At the HSE06 level, TiAu<sub>2</sub> (space group I4/mmm, #139) shows an average DOS within approximately ±0.2 eV of the Fermi level of 0.314 states/eV per atom, an electron spin polarization in an energy window around E<sub>F</sub> of 32.56 % and a maximum atom-resolved spin moment of 0.667 μB. At the vdW-DF-cx level, Ta<sub>3</sub>NbW<sub>2</sub>Ag<sub>2</sub> (space group Pmm2, #25) (lattice fixed to that of Ta<sub>3</sub>NbW<sub>2</sub>Ru<sub>2</sub>) shows an average DOS within approximately ±0.2 eV of the Fermi level of 0.825 states/eV per atom. At the r2SCAN+D3(BJ)-ATM level, Pd3Rh (space group Pm-3m) shows an average DOS within approximately ±0.2 eV of the Fermi level of 1.722 states/eV per atom, a Drude ħω_p (rms average over x, y and z) of 7.498 eV and a (ρλ)_avg over directions of 4.307 10⁻¹⁶ Ω m². At the vdW-DF-cx level, NbNi<sub>2</sub> (space group Immm, #71) shows an average DOS within approximately ±0.2 eV of the Fermi level of 0.727 states/eV per atom and an average Fermi velocity of 3.923 10⁵ m/s. According to PBEsol, Zr4PdZn (space group P4/mmm) has an average DOS within approximately ±0.2 eV of the Fermi level of 0.675 states/eV per atom, a shear modulus (VRH average) of 47.89 GPa, a Young's modulus (Voigt–Reuss–Hill average) of 126.8 GPa, an elastic modulus C<sub>11</sub> of 184.7 GPa, an elastic modulus C<sub>12</sub> of 84.60 GPa and an elastic modulus C<sub>13</sub> of 103.6 GPa. At the r2SCAN+D3(BJ)+SOC level, Heusler HfPd2Sn (space group Fm-3m) shows an average DOS within approximately ±0.2 eV of the Fermi level of 0.373 states/eV per atom and an average Fermi velocity of 5.558 10⁵ m/s. At the HSE06 level, InB<sub>4</sub>Sb<sub>5</sub> (space group Imm2, #44) shows an average DOS within approximately ±0.2 eV of the Fermi level of 0.034 states/eV per atom. At the PBEsol level, ordered Ge<sub>0.5</sub>Sn<sub>0.5</sub> (space group Pmna, #53) (lattice fixed to that of SiSn) shows an average DOS within approximately ±0.2 eV of the Fermi level of 0.103 states/eV per atom. At the PBEsol level, Al<sub>2</sub>RuGa<sub>3</sub> (space group R-3m, #166) shows an average DOS within approximately ±0.2 eV of the Fermi level of 0.494 states/eV per atom, a Drude ħω_p (rms average over x, y and z) of 5.098 eV, an intraband plasma energy for polarisation parallel to the basal plane of 5.627 eV, a Drude plasma energy ħω_p along the c axis of 3.825 eV, a (ρλ)_avg over directions of 10.88 10⁻¹⁶ Ω m² and an ab-plane ρ × λ of 9.122 10⁻¹⁶ Ω m². According to PBEsol, Ba2LuWO6 (space group C2/m) has an average DOS within approximately ±0.2 eV of the Fermi level of 0.276 states/eV per atom, a shear modulus (VRH average) of 86.43 GPa, a Young's modulus (Voigt–Reuss–Hill average) of 219.7 GPa, an isotropic Poisson ratio (VRH) of 0.271, a speed of sound (longitudinal, polycrystalline) of 5.675 km s⁻¹ and a polycrystalline shear wave velocity of 3.181 km s⁻¹. According to HSE06, α-Co (space group P6<sub>3</sub>/mmc, #194) ([1-100] axis strained uniaxially by +2%) (remark: doubtful: it relaxed to a cell whose proportions differ from the given one's by over 8%) has an average DOS within approximately ±0.2 eV of the Fermi level of 0.445 states/eV per atom, an electron spin polarization in an energy window around E<sub>F</sub> of -52.05 %, a maximum atom-resolved spin moment of 2.224 μB, a ΔE vs. the undeformed cell of -19.27 meV/atom and a uniaxial tensile stress (negative in compression) of -0.928 GPa. In the lab, unstrained Co (P63/mmc) shows an ordered moment of 1.71 μB (powder, for Co). At the HSE06 level, Sn<sub>3</sub>SSe<sub>2</sub>Te<sub>3</sub> (space group P3m1, #156) shows an average DOS within approximately ±0.2 eV of the Fermi level of 0.336 states/eV per atom. According to HSE06, ZnPd<sub>2</sub>Cu (space group Fm-3m, #225) has an average DOS within approximately ±0.2 eV of the Fermi level of 0.122 states/eV per atom. At the r2SCAN level, GeSiC (space group P3m1, #156) (at p = 6 GPa) shows an average DOS within approximately ±0.2 eV of the Fermi level of 0.173 states/eV per atom. According to LDA, Ti<sub>2</sub>Rh<sub>4</sub>SiGe (space group Cmmm, #65) ((001)-plane biaxial strain: +1.5%, cell clamped out of plane) has an average DOS within approximately ±0.2 eV of the Fermi level of 0.482 states/eV per atom. At the PBEsol level, Y<sub>2</sub>Cu<sub>3</sub>Zn (space group R-3m, #166) shows an average DOS within approximately ±0.2 eV of the Fermi level of 0.704 states/eV per atom, a shear modulus (VRH average) of 39.37 GPa, a Young's modulus (Voigt–Reuss–Hill average) of 103.4 GPa, an elastic modulus C<sub>11</sub> of 150.1 GPa, an elastic modulus C<sub>12</sub> of 58.76 GPa and an elastic modulus C<sub>13</sub> of 66.81 GPa. At the HSE06 level, LaAg2HgSi (space group I4mm) shows an average DOS within approximately ±0.2 eV of the Fermi level of 0.349 states/eV per atom. According to PBEsol, Ru<sub>3</sub>P<sub>2</sub> (space group P-3m1, #164) has an average DOS within approximately ±0.2 eV of the Fermi level of 0.536 states/eV per atom, a shear modulus (VRH average) of 97.85 GPa, a Young's modulus (Voigt–Reuss–Hill average) of 259.5 GPa, an elastic modulus C<sub>11</sub> of 397.9 GPa, an elastic modulus C<sub>12</sub> of 225.7 GPa and an elastic modulus C<sub>13</sub> of 183.1 GPa. At the HSE06 level, HfTaAl<sub>4</sub> (space group F-43m, #216) shows an average DOS within approximately ±0.2 eV of the Fermi level of 0.384 states/eV per atom, a shear modulus (VRH average) of 96.97 GPa, a Young's modulus (Voigt–Reuss–Hill average) of 236.5 GPa, an elastic modulus C<sub>11</sub> of 288.0 GPa, an elastic modulus C<sub>12</sub> of 66.72 GPa and an elastic modulus C<sub>44</sub> of 88.79 GPa. At the PBEsol level, Ca<sub>2</sub>HfZrSbP<sub>3</sub> (space group Pm, #6) (at p = 4 GPa) shows an average DOS within approximately ±0.2 eV of the Fermi level of 0.200 states/eV per atom. At the PBEsol level, CuCoPd2As2 (space group P-4m2) shows an average DOS within approximately ±0.2 eV of the Fermi level of 0.766 states/eV per atom, an electron spin polarization in an energy window around E<sub>F</sub> of 7.49 % and a maximum atom-resolved spin moment of 0.250 μB. According to PBEsol, TiCoCuGa (space group F-43m, #216) (at p = 4 GPa) has an average DOS within approximately ±0.2 eV of the Fermi level of 0.892 states/eV per atom and an average Fermi velocity of 2.435 10⁵ m/s. At the PBEsol level, RhCu2 (space group P-3m1) shows an average DOS within approximately ±0.2 eV of the Fermi level of 0.851 states/eV per atom, an average Fermi velocity of 3.628 10⁵ m/s, a Drude ħω_p (rms average over x, y and z) of 6.621 eV, an intraband plasma energy for polarisation parallel to the basal plane of 6.813 eV, a Drude plasma energy ħω_p along the c axis of 6.219 eV and a (ρλ)_avg over directions of 7.137 10⁻¹⁶ Ω m². According to optB86b-vdW, La<sub>2</sub>Au<sub>3</sub>Ga (space group Pmm2, #25) (lattice fixed to that of Sr<sub>2</sub>Au<sub>3</sub>Ga) has an average DOS within approximately ±0.2 eV of the Fermi level of 0.717 states/eV per atom.